In the lab, MgPt (P213) shows a formation enthalpy of -157 kJ/mol (give or take 0.022, at 298 K, by solution calorimetry). With r2SCAN+rVV10, we obtain for cubic MgPt in P2_13 (remark: doubtful: it includes the strain energy of another functional's geometry) a formation energy per atom of -0.74 eV atom⁻¹. With PBEsol, we obtain for monoclinic CoFe4Mn3 in C2/m a formation energy per atom of 0.07 eV atom⁻¹. Calculations on CdHg6Se2Te5 in R3m with MACE-MPA-0 (machine-learned potential) yield a formation energy per atom of -0.23 eV atom⁻¹. With PBE, we obtain for tetragonal copper gallium disulfide in P4/mmm a formation energy per atom of -0.32 eV atom⁻¹. Calculations on cubic GaSe4Ta4Te4 in F-43m with LAK (remark: doubtful: it includes the strain energy of another functional's geometry) yield a formation energy per atom of -0.60 eV atom⁻¹. With vdW-DF-cx, we obtain for orthorhombic Ni3W4 in Fmm2 (remark: doubtful: it includes the strain energy of another functional's geometry) a formation energy per atom of 0.10 eV atom⁻¹. Calculations on trigonal Se4VW in P-3m1 with PBE+D3(BJ) yield a formation energy per atom of -0.62 eV atom⁻¹. With PBE+D3(BJ), we obtain for trigonal MoNbS2Se2 in P3m1 a formation energy per atom of -0.91 eV atom⁻¹. With PET-OMat-S (machine-learned potential), we obtain for tetragonal FePdPt2 in P4/mmm (remark: not the ground state) a formation energy per atom of -0.19 eV atom⁻¹. With LDA, we obtain for WMo3N4 in P3m1 (P3m1 order with 6% unlike pairs) a formation energy per atom of -0.79 eV atom⁻¹. Calculations on monoclinic ordered MoSe1.75Te0.25 in Cm with PBEsol yield a formation energy per atom of -0.56 eV atom⁻¹. Calculations on Hg3Al in I4/mmm with PBEsol yield a formation energy per atom of 0.09 eV atom⁻¹. Experimentally, SiC (P63mc) has a formation enthalpy of -65.2 kJ/mol (6H, 298 K). Calculations on 6H-SiC in P63mc with SevenNet-l3i5 (machine-learned potential) yield a formation energy per atom of -0.27 eV atom⁻¹. With PET-OMAD-S (machine-learned potential), we obtain for tetragonal Be12Ta in I4/mmm a formation energy per atom of -0.14 eV atom⁻¹. With AM05, we obtain for hexagonal ordered Pd2Ge0.5Si0.5 in P-6m2 (remark: doubtful: it includes the strain energy of another functional's geometry) a formation energy per atom of -0.50 eV atom⁻¹. Calculations on orthorhombic HfNb3O8 in Pmm2 with vdW-DF-cx (remark: doubtful: it includes the strain energy of another functional's geometry) yield a formation energy per atom of -2.85 eV atom⁻¹. With r²SCAN, we obtain for hexagonal CaMg14Ta in P-6m2 (remark: doubtful: it includes the strain energy of another functional's geometry) a formation energy per atom of 0.13 eV atom⁻¹. Calculations on cubic CaMgO8Pt6 in Pm-3 with PBEsol yield a formation energy per atom of -1.03 eV atom⁻¹. Calculations on W3Ni2 in P4/mmm with vdW-DF-cx yield a formation energy per atom of 0.10 eV atom⁻¹. Calculations on monoclinic GaO3Sc in C2/m with PBEsol (remark: doubtful) yield a formation energy per atom of -2.78 eV atom⁻¹. With PBE, we obtain for rhombohedral Au3In4P7 in R3m a formation energy per atom of 0.02 eV atom⁻¹. With SevenNet-l3i5 (machine-learned potential), we obtain for orthorhombic BaCaHf2O6 in Amm2 a formation energy per atom of -3.34 eV atom⁻¹. With PBEsol, we obtain for tetragonal As3ClMgZr2 in P4/mmm a formation energy per atom of -0.96 eV atom⁻¹. Calculations on BaPbSn2O6 in Pmm2 with revPBE (remark: doubtful: it includes the strain energy of another functional's geometry) yield a formation energy per atom of -1.54 eV atom⁻¹.